Formula; Space group; System; Functional; Remark; Result; observed
ordered PtGe0.5Si0.5; Pmc21; -; RPBE; -; DOS near E_F (about ±0.2 eV) 0.231 states/eV per atom; -
NiSe (nickel(II) selenide); P42/mmc; +1.5% axial strain in the [001] direction; PBEsol; -; "mean Fermi velocity ⟨v_F⟩ 1.922 10⁵ m/s; energy relative to the unstrained structure 1.436 meV atom⁻¹; uniaxial tensile stress (negative in compression) 1.351 GPa"; -
ordered Hf0.5Ti0.5Mo; P2/m; under an applied pressure of 1.5 GPa; BLYP; -; DOS near E_F (about ±0.2 eV) 1.113 states/eV per atom; -
LiNbO3-type zinc metagermanate; -; +2% equibiaxial strain in (10-10); GW (G0W0@PBE); -; theoretical E_g 2.5 eV; -
Ru2CoNi; P2/m; -; PBEsol; -; E_form 0.2 eV per atom; -
MnBi2S4; -; two-dimensional structure; PBE; -; max. atomic spin moment m_s 4.356 Bohr magnetons; -
VWO5; Pmn21; spins alternating (001) planes; PBE+U; -; max. atomic spin moment m_s 1.004 Bohr magnetons; -
Laves phase CsBi2; Fd-3m; -; PBEsol; -; E_form -0.3 eV per atom; -
LiAs; P212121; at 3 GPa; PBEsol; -; volume per atom 17 Å³ per atom; LiAs (P21/c) at ambient pressure: volume = 18.01 Å³/atom (diffraction)
tetragonal copper cadmium germanium selenide; -; -; r2SCAN; -; volume per atom 23 Å³ per atom; -
MgCdZn2O4; P3m1; -; r2SCAN; -; average electron effective mass 0.25 m₀; -
ordered InSe0.5S0.5; R3m; -; PBE+D3(BJ); -; E_form -0.5 eV per atom; -
Ag3In3SnSb; Pmm2; +2.4% axial strain in the [010] direction; MACE-MPA-0 (machine-learned potential); doubtful: it relaxed to a cell whose proportions differ from the given one's by over 8%; "energy relative to the unstrained structure 0.677 meV atom⁻¹; uniaxial tensile stress (negative in compression) 0.321 GPa"; -
ZrTi3NbN5; I4mm; (001)-plane biaxial strain: +2.4%, cell clamped out of plane; r2SCAN; -; "DOS near E_F (about ±0.2 eV) 0.423 states/eV per atom; energy relative to the unstrained structure 24.75 meV atom⁻¹; mean in-plane stress (negative in compression) 15.16 GPa"; -
FePb2; Pnnm; with the lattice vectors of FeSb2; PBE; -; "DOS near E_F (about ±0.2 eV) 0.925 states/eV per atom; electron spin polarization in an energy window around E_F -51.82 %; max. atomic spin moment m_s 1.611 Bohr magnetons"; -
TiNb3Ru4; Cmmm; -; SevenNet-l3i5 (machine-learned potential); -; E_form -0.3 eV per atom; -
ZrO2 (zirconium oxide); P42/nmc; -0.8% equibiaxial strain in (001); PBEsol; -; "energy relative to the unstrained structure 2.794 meV atom⁻¹; mean in-plane stress (negative in compression) -4.672 GPa"; -
AgAuSn6Bi2; P2; -; PET-OMat-S (machine-learned potential); without LO-TO splitting; maximum zone-center phonon frequency (no LO-TO splitting) 138 cm⁻¹; -
w-boron nitride; P63mc; -; GFN1-xTB (tight binding); -; incompressibility 388 GPa; bulk modulus = 400 GPa (wurtzite, 300 K)
MnAl (manganese aluminum); Pm-3m; with the lattice vectors of MnPt; r2SCAN+rVV10; -; max. atomic spin moment m_s 3.441 Bohr magnetons; unstrained MnAl (τ, P4/mmm): ordered moment = 1.94 μB (for Mn)
LuNiC2; Amm2; -; PBE; -; volume per atom 12 Å³ per atom; -
AsI3 (arsenic(III) iodide); R-3; -1.6% axial strain in the [1-100] direction; PBEsol+D3(BJ); doubtful; hole eff. mass (directional harmonic avg.) 1.096 m₀; -
Ga4P2AsSb; Cm; -; PBEsol; -; average nearest-neighbor distance at the 4-coordinate Ga site 2.453 Å; -
InGa3As2Sb2; Amm2; +1.5% biaxial strain in the (010) plane; r2SCAN; -; "largest Sb–ligand distance in the first coordination shell 2.770 Å; perpendicular strain ε_⊥ along the (010) normal -0.775 %"; -